DFT results

We ran DFT (r2SCAN) on BiAuO₂ [P4mm] (at the lattice parameters of AgBiO₂) and found that its density of states at the Fermi level is 0.120 states/eV per atom. We ran DFT (PBEsol) on Cd₃S₂Se [P-3m1] (+1.5% (10-10) biaxial strain, out-of-plane dimension fixed) and found that its density of states at the Fermi level is 0.115 states/eV per atom, its energy relative to the unstrained cell is 5.029 meV/atom and its mean in-plane stress, positive in tension is 2.500 GPa. When Mn6IrPt [P-6m2] (+1.5% biaxial strain in the (0001) plane) is calculated with DFT (PBE), the density of states at the Fermi level is 0.808 states/eV per atom, the energy relative to the unstrained cell is 8.904 meV/atom and the mean in-plane stress, positive in tension is 7.751 GPa. When TiSi₂ [Fm-3m] is calculated with DFT (PBEsol), the density of states at the Fermi level is 1.252 states/eV per atom and the mean Fermi velocity is 3.136 10⁵ m/s. We ran WC on In4Sb3I3 [P2/m] (-2.25% biaxial strain in the (001) plane) and found that its density of states at the Fermi level is 0.342 states/eV per atom, its energy relative to the unstrained cell is 4.790 meV/atom and its mean in-plane stress, positive in tension is -1.129 GPa. We ran DFT (PBE) on Sn3C5 [P-43m] and found that its density of states at the Fermi level is 0.135 states/eV per atom. When Zn₂PdPt [Pmmm] (+1% biaxial strain parallel to (001)) is calculated with DFT (PBEsol), the density of states at the Fermi level is 0.201 states/eV per atom, the mean Fermi velocity is 11.08 10⁵ m/s, the energy relative to the unstrained cell is 2.466 meV/atom and the mean in-plane stress, positive in tension is 2.982 GPa. We ran DFT (r2SCAN) on Rh [Fm-3m] and found that its density of states at the Fermi level is 1.219 states/eV per atom, its mean Fermi velocity is 6.504 10⁵ m/s, its shear modulus (Hill average) is 163.4 GPa, its Young's modulus (Hill average) is 410.8 GPa, its elastic constant C11 is 447.0 GPa and its elastic constant C12 is 199.1 GPa. In the lab, it shows a shear modulus of 150 GPa (fcc, 293 K), a Young's modulus of 378 GPa, a C11 of 412.6 GPa (single crystal, 300 K) and a C12 of 194 GPa (single crystal). When TiS₂ [Fm-3m] (at a pressure of 4 GPa) is calculated with PW91, the density of states at the Fermi level is 1.179 states/eV per atom and the mean Fermi velocity is 2.312 10⁵ m/s. When Mn [Im-3m] is calculated with DFT (r2SCAN), the density of states at the Fermi level is 1.853 states/eV per atom and the mean Fermi velocity is 3.736 10⁵ m/s. When AlB2-type MgB₂ is calculated with DFT (r2SCAN), the density of states at the Fermi level is 0.221 states/eV per atom, the mean Fermi velocity is 8.739 10⁵ m/s, the shear modulus (Hill average) is 127.3 GPa, the Young's modulus (Hill average) is 299.1 GPa, the elastic constant C11 is 449.9 GPa and the elastic constant C12 is 46.66 GPa. Experiment gives it a shear modulus of 115.6 GPa (polycrystal, 295 K, resonant ultrasound spectroscopy) and a Young's modulus of 273.5 GPa (ceramic, resonant ultrasound spectroscopy). We ran DFT (PBE) on MnZr [Cmmm] (at the lattice parameters of NbMn) and found that its density of states at the Fermi level is 1.141 states/eV per atom, its mean Fermi velocity is 4.320 10⁵ m/s and its largest spin moment on one atom is 0.000 μB. When Mn4Bi3As [P-6m2] (on the lattice of Mn4Sb3As) is calculated with DFT (LDA), the density of states at the Fermi level is 0.539 states/eV per atom, the spin polarisation near the Fermi level is -17.44 % and the largest spin moment on one atom is 3.603 μB. We ran LAK on Ti₂CGe MAX phase (uniaxial strain ∥ [0001]: -0.75%) (remark: doubtful) and found that its density of states at the Fermi level is 0.356 states/eV per atom. We ran DFT (r2SCAN) on Si₄Ge₃C [P-43m] and found that its density of states at the Fermi level is 0.028 states/eV per atom. When FeCo3 [Pm-3m] is calculated with DFT (PBE), the density of states at the Fermi level is 0.874 states/eV per atom, the mean Fermi velocity is 3.543 10⁵ m/s, the spin polarisation near the Fermi level is -65.81 % and the largest spin moment on one atom is 2.322 μB.